Calculated properties

| formula | symmetry | system | functional | remark | result | observed |
|---|---|---|---|---|---|---|
| Ho₄PtCd | #216 | - | r²SCAN | - | E_form -0.70 eV/atom | - |
| Hf2CuAl3 | R-3m | - | r²SCAN | - | median-to-maximum ratio of the plasma frequencies along the three principal axes 0.99; solar absorptance of a flat surface 45 %; light transmittance τ_v of a layer of thickness 10 nm under daylight illumination 23 %; plasmonic FOM (−Re ε/Im ε) at 633 nm 0.00; reflectivity at 633 nm 48 %; reflectance difference between polarizations at 633 nm 4 points | - |
| (303̄1) In₃Sn₁₀Bi₃ surface | #189 | - | r²SCAN+rVV10 | perhaps lowered by a distortion | surface energy σ 0.39 J/m^2 | - |
| Nd₂CF₂ | #164 | - | rev-vdW-DF2 | - | E_form -2.38 eV/atom | - |
| CrTiO3(OH) | Pmc21 | - | r²SCAN+U, with HSE06's ε∞ | - | maximum thickness-extensional electromechanical coupling k_t² 0.4 %; highest longitudinal piezoelectric g constant 26.2 mV m/N; largest ratio of the squared effective piezoelectric coefficient e31,f to the absolute permittivity 1.7 GPa; maximum thickness-shear electromechanical coupling coefficient k² 0.9 % | - |
| HfTi₂C₃ | #71 | - | the Boltzmann equation for a metal (on r²SCAN's electron-phonon coupling, with PBEsol's spin-orbit correction) | - | electron λ_mfp (300 K, r2SCAN, any SOC correction applied) 20.0 nm; phonon-limited electrical resistivity at room temperature 15.67 uOhm cm; ρ(300 K) for 8 nm × 8 nm wire (r2SCAN, SOC-corrected where applicable) 43.0 uOhm cm; τ_Drude (300 K, r2SCAN, SOC-corrected where applicable) 24.8 fs; resistivity anisotropy ρ_max/ρ_min (r2SCAN, with any spin-orbit correction) 1.07; electrical resistivity due to phonon scattering at room temperature in the direction of highest conductivity (r²SCAN plus any spin-orbit coupling correction) 15.25 uOhm cm | - |
| Fe6Ga2B | P4/mmm | - | r²SCAN | - | crystal density 7.63 g/cm³; energy above the lowest-energy combination of other phases 146 meV per atom; cohesive energy (E_coh) 4.45 eV/atom; DOS(E_F) 0.61 per eV per atom | - |
| MgCdTeSe | #160 | - | DD-RSH-CAM with spin-orbit coupling | - | calculated electronic band gap 2.05 eV | - |
| K₄Si₂₃ | #223 | - | r²SCAN | - | total magnetic moment per atom 0.00 μ_B/atom | - |
| Fe6CoGe | R-3m | - | r²SCAN | - | incompressibility 178 GPa | - |
| alpha-copper(II) orthovanadate | #2 | - | Boltzmann equation in r²SCAN+U | without scattering by spins | lattice thermal conductivity anisotropy κ_max/κ_min at room temperature (r2SCAN+U, BTE) 3.65; smallest principal value of the lattice thermal conductivity tensor at room temperature from the Boltzmann transport equation with r²SCAN+U 1.62 W m-1 K-1; κ_l,avg at room temperature from r²SCAN+U 3.77 W m-1 K-1 | - |
| Ga2SiSe | I-42d | - | r²SCAN | - | G 38 GPa; Young's modulus 95 GPa | - |
| MgZr₅In₃ | #193 | - | r²SCAN | - | calculated electronic band gap 0.00 eV | - |
| Lu₄As₂O₉ | #1 | - | r²SCANh | without LO-TO splitting | ω_max(Γ) 771 1/cm | - |
| LiGe₃SbTe₅ | #160 | - | r²SCAN | - | total magnetic moment per atom 0.00 μ_B/atom | - |
| lithium niobate-type magnesium metagermanate | - | - | r²SCANh | - | optical permittivity ε_opt 3.55; lowest optical phonon frequency at Γ 248 1/cm; highest Γ-point phonon frequency including LO–TO splitting 798 1/cm | - |
| tetragonal strontium magnesium tungstate | - | - | HSE | - | optical permittivity ε_opt 3.85; lowest optical phonon frequency at Γ -9 1/cm; highest Γ-point phonon frequency including LO–TO splitting 870 1/cm | - |
| MnVSbO₆ | #14 | temperature: 300 | r²SCAN+U | - | four-phonon scattering fraction for heat-carrying modes at room temperature from the Boltzmann transport equation with r2SCAN+U 3.0 %; thermal-conductivity-weighted median phonon mean free path Λ_50 at room temperature (Boltzmann transport, r2SCAN with Hubbard U) 38.5 nm | - |
| galaxite (manganese aluminate) | - | - | r²SCAN | without scattering by spins | κ_L along a at room temperature (BTE, r2SCAN) 17.30 W m-1 K-1; lattice contribution to the thermal conductivity along b at room temperature (Boltzmann transport, r2SCAN meta-GGA) 17.30 W m-1 K-1; κ_L,c(300 K) from DFT (r2SCAN) + phonon BTE 17.30 W m-1 K-1; average LTC at room temperature excluding isotope scattering, from r2SCAN Boltzmann transport calculations 17.32 W m-1 K-1; lattice contribution to the thermal conductivity at room temperature, maximized over direction (Boltzmann equation, r2SCAN functional) 17.30 W m-1 K-1 | - |
| RbAuPb2 | Cmcm | - | r²SCAN | - | volume per atom 32.5 A^3/atom | - |
| Ce5N4F | C2/m | - | r²SCAN | - | total magnetic moment per atom 0.00 μ_B/atom | - |
| La₂CuGa | #59 | - | r²SCAN | - | crystal density 6.87 g/cm³; energy above the lowest-energy combination of other phases 42 meV per atom; cohesive energy (E_coh) 4.05 eV/atom; DOS(E_F) 0.59 per eV per atom | - |
| moncheite (platinum ditelluride) | - | - | r²SCAN+D4 | - | calculated electronic band gap 0.00 eV | PtTe2 (1T monolayer, P-3m1): band gap = 0.51 eV (monolayer, film, scanning tunneling spectroscopy) |
| YZrFe4 | F-43m | (111) surface | r²SCAN | - | surface energy σ 1.88 J/m^2 | - |
| Hf₄SiN₃ | #194 | - | GGA-PBEsol | - | total magnetic moment per atom 0.00 μ_B/atom | - |
| TaV₂C | #129 | - | r²SCAN | - | total magnetic moment per atom 0.00 μ_B/atom | - |
| Bi₆MgO₁₂ | #148 | - | r²SCAN | the magnetic order is undecided | maximum on-site magnetic moment 0.29 Bohr magnetons; saturation magnetisation μ_0M_s 0.17 T; magnitude of the spin polarization at the Fermi level 37 %; E(lowest non-FM order) − E(FM) 4 meV per magnetic atom | - |
| Sm₃NiSi₂ | #62 | - | r²SCAN | - | median-to-maximum ratio of the plasma frequencies along the three principal axes 0.65; solar absorptance of a flat surface 50 %; light transmittance τ_v of a layer of thickness 10 nm under daylight illumination 29 %; plasmonic FOM (−Re ε/Im ε) at 633 nm 0.00; reflectivity at 633 nm 49 %; reflectance difference between polarizations at 633 nm 3 points | - |
| ZrCoBi | F-43m | - | r²SCAN | - | crystal density 10.09 g/cm³; energy above the lowest-energy combination of other phases -94 meV per atom; cohesive energy (E_coh) 4.65 eV/atom | - |
| Ni₁₉Ge₁₂ | #5 | - | r²SCAN | - | proportion of the positive part of the thermal expansion coefficient α at room temperature cancelled by phonons with Grüneisen parameter γ < 0, from the r2SCAN functional 0.00 %; r2SCAN full-QHA average linear CTE at room temperature 13.4 ppm/K | - |
| Cs₃Er₅P₆S₂₄ | #9 | - | HSEsol | - | crystal density 3.54 g/cm³; energy above the lowest-energy combination of other phases -40 meV per atom | - |
| Hf2ZrN | P63/mmc | (20-23) surface | r²SCAN | - | surface energy σ 1.97 J/m^2 | - |